Calculated properties

We ran r2SCAN on tetragonal Co$_2$Ga$_2$IrNi$_3$ (P$\bar{4}$m2) (biaxially strained by +1.5% in the (001) plane) and found that its cell volume per atom is 12 Å³/atom. When LuNbN2 (P63/mmc) is calculated with MS2, the cell volume per atom is 12 Å³/atom. When tetragonal Au$_2$KO$_4$P (I$\bar{4}$2m) is calculated with BLYP (remark: doubtful: it includes the strain energy of another functional's geometry), the E$_f$ is -1.1 eV/atom. When monoclinic bismuth disulfide (C2/m) is calculated with rev-vdW-DF2, the bulk modulus is 23 GPa. Measurements on BiS2 (monoclinic high-pressure phase, C2/m) find a bulk modulus of 35.5 GPa (powder XRD in diamond anvil cell). We ran PBEsol on Cs3Cu2I (P4/mmm) and found that its lowest zone-center optical phonon frequency (negative if imaginary) is 19.54 1/cm. We ran PBEsol on VCo5Al2 (R-3m) (remark: doubtful) and found that its density of states within about 0.2 eV of the Fermi energy is 0.901 states/eV per atom, its spin polarization ratio near the Fermi energy is -32.77 % and its maximum local spin moment is 1.579 Bohr magnetons. We ran r2SCAN on hexagonal Ga$_3$Ge$_2$RuY$_3$ (P$\bar{6}$2m) and found that its length of lattice vector a is 6.974 Å, its c-axis length is 4.211 Å, its volumetric mass density is 6.761 g/cm^3 and its nearest-neighbor distance averaged over all atoms is 2.747 Å. We ran PET-OMat-S (machine-learned potential) on orthorhombic NiP$_2$Si (Ima2) and found that its transverse elastic wave velocity in the polycrystal is 2.742 km/s and its Debye temperature derived from elastic moduli is 357.8 K.